Calculated properties

Q: What does revPBE give for zinc blende BP (space group F-43m) (+1.12% shear strain between [110] and [001])?
A: The hole effective mass (harmonic mean over directions) is 0.281 mₑ.

Task: estimate the PBE result for zinc blende SiGe (space group F-43m) (+1% biaxial strain in the (001) plane).
Answer: hole effective mass (harmonic mean over directions) 0.139 mₑ

Task: estimate the PBEsol result for Li2CuSb (space group F-43m) (+1% uniaxial strain along [111]).
Answer: hole effective mass (harmonic mean over directions) 0.140 mₑ, E_strain 0.571 meV atom⁻¹ and uniaxial tensile stress (negative in compression) 1.357 GPa

Q: What does PBEsol give for B4 MgO?
A: The hole effective mass (harmonic mean over directions) is 0.972 mₑ, the VRH shear modulus G is 41.08 GPa, the VRH-averaged elastic modulus E is 110.0 GPa, the stiffness matrix element C11 is 195.5 GPa and the stiffness matrix element C12 is 104.4 GPa.
Experimentally, MgO (periclase, Fm-3m) has a shear modulus of 131 GPa (298 K, isotropic aggregate (VRH)). Experimentally, MgO (rock-salt, Fm-3m) has a Young's modulus of 300 GPa.

Q: What does PBEsol give for K2PtCl6-type Rb2TiCl6 (remark: doubtful)?
A: The hole effective mass (harmonic mean over directions) is 1.504 mₑ.

Q: What does r2SCAN+rVV10 give for vacancy-ordered double perovskite Cs2TeCl6 (space group Fm-3m)?
A: The hole effective mass (harmonic mean over directions) is 1.960 mₑ.

Q: What does PBEsol give for hexagonal CdTe?
A: The hole effective mass (harmonic mean over directions) is 0.164 mₑ.
As measured, CdTe (F-43m) has a hole mass of 0.72 mₑ (of the heavy hole).

Task: estimate the RPBE result for cubic BN (+1% biaxial strain in the (001) plane).
Answer: hole effective mass (harmonic mean over directions) 0.523 mₑ, E_strain 3.261 meV atom⁻¹ and average in-plane normal stress (+ tensile, − compressive) 8.583 GPa

Q: What does GFN1-xTB (tight binding) give for β-SiC (at 10 GPa)?
A: The hole effective mass (harmonic mean over directions) is 0.730 mₑ.
In the lab, SiC (3C, F-43m) at ambient pressure shows a hole mass of 0.45 m_e.

Task: estimate the PBEsol result for rhombohedral KNbO3 (-2.25% biaxial strain in the (0001) plane, other dimensions held) (remark: doubtful).
Answer: hole effective mass (harmonic mean over directions) 1.408 mₑ

Q: What does SCAN give for cuprite Cu2O?
A: The hole effective mass (harmonic mean over directions) is 0.414 mₑ.
In the lab, it shows a hole mass of 0.58 m_e (cyclotron resonance).

Q: What does PBEsol give for antifluorite Rb2Se (remark: doubtful)?
A: The hole effective mass (harmonic mean over directions) is 2.345 mₑ.